Calculations on TaSSe [#186] with optB88-vdW yield a volume per atom of 21.3 Å³ per atom. Calculations on RbLaHf2S6 [P4/mmm] with DFT (PBEsol) yield a volume per atom of 23.8 Å³ per atom. With DFT (LDA), we obtain for BaMn₂As₂ [#139] (-0.5% biaxial strain parallel to (001)) (remark: doubtful) a density of states within about 0.2 eV of the Fermi energy of 0.410 states/eV per atom. Calculations on Zr₂Sn₃Se₁₀ [#12] (+1% biaxial strain parallel to (100)) with PBE+D3(BJ) yield a volume per atom of 25.5 Å³ per atom. Calculations on Mg₂ZnO₃ [#164] (uniaxial strain ∥ [11̄00]: +1.6%, transverse dimensions constant) with DFT (PBE) yield a computed minimum vertical band gap of 2.857 eV. With DFT (PBEsol), we obtain for rutile HfO₂ (+0.8% biaxial strain parallel to (001)) a computed minimum vertical band gap of 3.829 eV. Experimentally, unstrained HfO2 (monoclinic, P21/c) has a smallest direct gap of 5.61 eV (powder, 300 K, diffuse reflectance). With HSE06@PBE, we obtain for HfSiO4 [P-6m2] (-4.5% biaxial strain in the (0001) plane) a computed band-gap energy of 5.99 eV. Experiment gives unstrained HfSiO4 (amorphous) a band gap of 6.0 eV. With DFT (PBEsol), we obtain for TiNiGe₂Si₂ [#5] a unit-cell parameter a of 4.839 angstrom, a lattice parameter b of 8.049 angstrom, a c of 4.963 angstrom, a density of 6.049 g/cm³, an average distance from each atom to its closest neighbor of 2.560 angstrom and a conventional-cell β of 119.0 degrees.